Compound	Space group	Method	Atomic volume [Å³ per atom]	measured
NbMn$_2$ intermetallic	Fd$\bar{3}$m	r²SCAN	15	-
Fr5USe5	C2/m	r²SCAN+rVV10	41	-
Sr$_2$LaIr$_9$ intermetallic	R$\bar{3}$m	r²SCAN	19	-
EuK$_3$Sb$_2$O$_6$	P$\bar{3}$m1	r²SCAN	19	-
tungsten chromium aluminum carbide (W$_4$Cr$_2$Al$_3$C$_3$)	C2/c	r²SCAN	13	-
TiTa6Sn	Amm2	r²SCAN	18	-
NpK$_2$GeTe$_4$	P2/m	r²SCAN+rVV10	34	-
Ca2Ag3Ge	Fmmm	r²SCAN	23	-
PuH2Br6	C2/c	r²SCAN+rVV10	29	-
AgIn$_6$Sn$_2$ intermetallic	C2/m	r²SCAN	27	-
C$_5$H$_6$N$_4$O$_5$	P2$_1$/c	r²SCAN+rVV10	9	volume 9.75 Å³/atom (296 K, diffraction)
Y12Co6Bi	Im-3	r²SCAN	24	-
potassium zinc scandium sulfide (KZnScS$_3$)	Cmcm	r²SCAN	23	-
LiNbO3	P4mm	r²SCAN	13	LiNbO3 (R3c): volume 10.62 Å³/atom (diffraction)
lithium chloride (LiCl$_5$)	Cm	r²SCAN+rVV10	24	-
CaPtGa	P-62m	r²SCAN	20	CaPtGa (Pnma): volume 20.14 Å³/atom (diffraction)